First-principles data

compound, space group, system, theory, computed bandgap [eV], experiment
Cd₆S₅Te, #156, -, HSE06, 0.70, -
SnBa₄Ge₃O₁₂, #1, -, PBEsol, 2.89, -
intermetallic ZrNbAl₆, #65, -, WC, 0.00, -
intermetallic AlPt₂In, #25, -, HSE06, 0.00, -
scandium silver telluride (ScAgTe₂), #113, -, RS-DDH, 0.81, -
Sc4Nb3Se, Cmmm, -, HSE06, 0.00, -
H4GeNCl3, R3, at 0.5 GPa, evGW@r2SCAN, 4.96, -
rock-salt TaC, #225, (110) plane strained biaxially by -1.6%, r²SCAN, 0.00, -
calcium niobium sulfide (Ca₄Nb₂S₉), #176, -, DD-RSH-CAM, 2.87, -
V3Pd2, I4/mmm, -, revTPSS, 0.00, -
Al₂Ga₂BAs₅, #160, -, HSE06, 0.83, -
alpha-Si₃N₄, -, (112̄0) plane strained biaxially by +3%, HSEsol, 5.99, "unstrained Si3N4 (P31c): optical gap = 5.6 eV (powder, diffuse reflectance edge)"
MgPb3Sn2Te6, C2/m, -, HSE06, 0.88, -
intermetallic Mo₄Ir₃Pt, #35, -, PBEsol, 0.00, -
cubic BAs, #216, "ε = +1.6% along [110], all other strain components zero", DD-RSH-CAM, 1.72, "unstrained BAs (zincblende, F-43m): band gap = 1.82 eV"
intermetallic W₃CuAl₂, #10, -, LDA, 0.00, -